Computed values

Compound & Space group & Case & Method & Volume [Å³ per atom] & observed \\
\hline
Pt2Ir & Immm, #71 & +3% biaxial strain in the (001) plane & GGA-PBE & 15.8 & - \\
double perovskite RuGdSr2O6 & - & - & PBE+U & 14.3 & - \\
Ni7Fe & Cmmm, #65 & - & PET-OMat-S (machine-learned potential) & 10.9 & - \\
Ag2Mg3P2S & P4/mmm, #123 & - & PET-OMAD-S (machine-learned potential) & 17.6 & - \\
LaBiO3 & R3c, #161 & at 2.5 GPa & GGA-PBE & 16.9 & - \\
W4S7Se & Pm, #6 & -0.5% uniaxial strain along [010] & GFN1-xTB (tight binding) & 17.2 & - \\
PbSiGe & Cm & - & GGA-PBE & 28.1 & - \\
AlW3 & Pm-3n, #223 & - & EAM (force field) & 16.8 & - \\
TaZr3Te8 & P2/m, #10 & - & r²SCAN+D3(BJ) & 29.6 & - \\
rock salt NaF & Fm-3m, #225 & - & rev-vdW-DF2 & 12.7 & volume 12.49 Å³/atom (341 K, diffraction) \\
Ga5AsSb4 & R3m, #160 & - & WC & 28.0 & - \\
lautite (CuAsS) & - & +0.5% biaxial strain in the (010) plane & PET-OMAD-S (machine-learned potential) & 19.0 & unstrained CuAsS (Pnma): volume 19.35 Å³/atom (298 K, diffraction) \\